Calculated properties

According to r2SCAN+D3(BJ), C2H4O2 [Pna2_1] has a cell volume per atom of 8.9 A^3/atom.
According to HSE06+D3, C6H12S2 [P-1] has a cell volume per atom of 10.2 A^3/atom.
At the PET-OMat-S (machine-learned potential) level, MnFe6Pt [Pmm2] shows a cell volume per atom of 12.2 A^3/atom.
According to TM, rock-salt YN [Fm-3m] (+1.5% uniaxial strain along [001]) has a cell volume per atom of 14.7 A^3/atom. In experiments on unstrained YN (Fm-3m), the volume is 14.65 Å³/atom (diffraction).
According to r2SCAN, BaCaMn8As4 [P2/m] (remark: doubtful: the cells may be in different spin or electronic states, so their differences needn't come from the stated change) has a cell volume per atom of 20.2 A^3/atom.
According to rVV10, CBrN [Pmmn] ((010) plane strained biaxially by +1.6%) has a cell volume per atom of 21.7 A^3/atom.
According to PET-MAD-S 1.6 (machine-learned potential), Sc2LiAgTe4 [Ima2] has a cell volume per atom of 26.9 A^3/atom.
At the SevenNet-l3i5 (machine-learned potential) level, CaAgZnSi2 [F222] (F222-ordered) shows a cell volume per atom of 18.7 A^3/atom.
At the LDA level, CaPbC2O6 [R-3] shows a cell volume per atom of 12.7 A^3/atom.
According to r2SCAN+rVV10, Co3CuSe4S4 [C2/m] has a cell volume per atom of 16.7 A^3/atom.
According to MACE-MPA-0 (machine-learned potential), Ru2VCr2N5 [R3m] has a cell volume per atom of 9.3 A^3/atom.
At the r2SCAN+D3(BJ)-ATM level, Ti2S3 [R-3] (+3% strain applied along the [11-20] axis) shows a cell volume per atom of 17.7 A^3/atom.
According to r2SCAN, YNi4Cd [F-43m] (-0.5% biaxial strain in the (001) plane) has a cell volume per atom of 14.0 A^3/atom.
At the BEEF-vdW level, C30H16N9 [P-1] shows a cell volume per atom of 12.5 A^3/atom. When it is measured, the volume is 11.43 Å³/atom (100 K, diffraction).
According to PET-OMat-S (machine-learned potential), Ag2Cu3In5 [P3m1] has a cell volume per atom of 20.4 A^3/atom.
At the LDA level, MnGe2 [P4/mmm] (no spin) shows a cell volume per atom of 14.1 A^3/atom.
At the r2SCAN level, PdFe8Pt3 [P2/m] shows a cell volume per atom of 13.4 A^3/atom.
According to HSE06, Au8Sn3 [C2/m] has a cell volume per atom of 19.5 A^3/atom.
According to r2SCAN+D3(BJ), C7H9N [C2/c] (remark: doubtful: two programs disagree under rVV10) has a cell volume per atom of 8.7 A^3/atom. In experiments on it, the volume is 9.41 Å³/atom (150 K, diffraction).
At the LDA level, CoAl2 [Fm-3m] shows a cell volume per atom of 14.3 A^3/atom.
According to MACE-MPA-0 (machine-learned potential), CaCuOS [P6_3mc] has a cell volume per atom of 16.6 A^3/atom.
At the SevenNet-0 (machine-learned potential) level, HfCu5Au4 [C2/m] shows a cell volume per atom of 15.4 A^3/atom.
According to PBEsol, MgCd2Hg2Te5 [R3m] has a cell volume per atom of 34.2 A^3/atom.
At the HSE06 level, ThCr2Si2-type BaPd2As2 shows a cell volume per atom of 20.9 A^3/atom.
According to r2SCAN, Mg3La3Pt2Pd [P-62m] ((0001) plane strained biaxially by -0.5%) has a cell volume per atom of 23.5 A^3/atom.
At the PET-OMat-S (machine-learned potential) level, SrCo2Ga5 [Immm] shows a cell volume per atom of 17.9 A^3/atom.
According to PET-MAD-S 1.6 (machine-learned potential), SiGa [I-4m2] has a cell volume per atom of 16.8 A^3/atom.
At the r2SCAN+D3(BJ) level, SnPt4Se10 [C2/m] (at p = 3 GPa) shows a cell volume per atom of 20.6 A^3/atom.
According to HSE06, Ti2Mn2Rh2AlGe [P-4m2] has a cell volume per atom of 13.2 A^3/atom.
At the PBEsol level, Mg2HgZnS4 [R3m] shows a cell volume per atom of 22.4 A^3/atom.
At the PET-OMat-S (machine-learned potential) level, SrRuO3 [Imma] ((010) plane strained biaxially by +1%) shows a cell volume per atom of 12.6 A^3/atom. When unstrained SrRuO3 (Pnma) is measured, the volume is 12.08 Å³/atom (diffraction).
At the PBEsol level, SnCu3O4 [Amm2] shows a cell volume per atom of 12.5 A^3/atom.